Formula & Space group & Case & Theory & Remark & Result & experiment \\
\hline
ordered Hf$_{0.25}$Zr$_{0.25}$Ti$_{0.5}$N & C2/m, #12 & - & r2SCAN & - & N(E) within ~0.4 eV of E$_{F}$ 0.392 states/eV per atom & - \\
Br1 P1 W1 & - & nanosheet & HSE06 & - & computed electronic band gap 0.88 eV & - \\
Ba1 O6 Sn1 Sr1 Ti1 & Pmm2, #25 & neutral interstitial hydrogen (H$_{\mathrm{i}}$), cell size N$_{atoms}$ = 30 & LDA & - & total magnetic moment per cell 1 Bohr magnetons; largest on-site spin moment 0.281 Bohr magnetons & - \\
zinc-blende gallium(III) phosphide & - & - & GFN1-xTB (tight binding) & - & v$_{L}$ (polycrystal) 5.655 km s⁻¹; transverse acoustic velocity v$_{T}$ in polycrystalline form 3.159 km s⁻¹; Debye temperature from elastic constants 370.7 K & longitudinal speed of sound 6.32 km/s (298 K), transverse speed of sound 3.75 km/s, Debye temperature 445 K (zincblende) \\
zinc-blende GaBi & F-43m & (110) surface, 4.6 Å film & PBE+D3(BJ) & - & ionization potential (IP) 4.43 eV & - \\
4H-SnS2 & P63mc & sheet, 2 layers & PBE+D3(BJ) & - & cleavage energy E$_{cl}$ 0.33 J/m^2 & - \\
wolframite-type scandium tantalate & P2/c, #13 & - & MACE-MPA-0 (machine-learned potential) & - & V/N 12.0 Å3/atom & - \\
Al2 Cu1 Ti1(110) surface & P4/mmm, #123 & thickness t = 6.0 Å & PBEsol & - & E$_{surf}$ 1.62 J/m^2 & - \\
Co1 Ir1(11-20) surface & R-3m, #166 & thickness t = 7.8 Å & MACE-MPA-0 (machine-learned potential) & - & E$_{surf}$ 2.53 J/m^2 & - \\
ordered Ta$_{0.8}$Nb$_{0.2}$C & C2/m, #12 & boron incorporated on the carbon sublattice (B$_{\mathrm{C}}$) (next to 6 Ta), 1 in every 15 substituted & PBE & - & substitutional energy 0.03 eV & - \\
GaVC2 & R3m & (11-20) surface, 6.6 Å film & LDA & - & conduction band minimum below the vacuum level 4.16 eV & - \\
Ge1 Hf1 O8 Pb1 Si1 & P-1, #2 & - & SevenNet-0 (machine-learned potential) & - & isotropic shear modulus μ (Hill approximation) 90.03 GPa; E$_{Hill}$ 233.5 GPa; max. Γ phonon freq. (computed cell) 761.8 1/cm; alloy formation enthalpy from the C2/m parent compounds Hf$_{2}$GeSiO$_{8}$ and Pb$_{2}$GeSiO$_{8}$ 7.777 meV/atom; Poisson's ratio (Hill) 0.297; v$_{L}$ (polycrystal) 6.383 km s⁻¹ & - \\
ordered In$_{0.5}$Ga$_{0.5}$P$_{0.5}$Sb$_{0.5}$(11-20) surface & R3m, #160 & thickness t = 6.3 Å & PBEsol & - & conduction band minimum below the vacuum level 4.82 eV & - \\
YSi2 & P6/mmm & - & PBEsol & - & unit cell dimension a 4.072 Å; lattice parameter c 3.890 Å & a = 3.85, c = 4.14 Å (diffraction) \\
Au1 Cr1 O2 & R-3m, #166 & - & PBE & - & largest on-site spin moment 2.837 Bohr magnetons & - \\
thortveitite-type Mg2As2O7 & C2/m & (110) surface, 10.3 Å film & PBE & doubtful: the cells may differ in a second way, such as a distortion that only some of them made, so their differences needn't come from the stated change & E$_{surf}$ 0.42 J/m^2 & - \\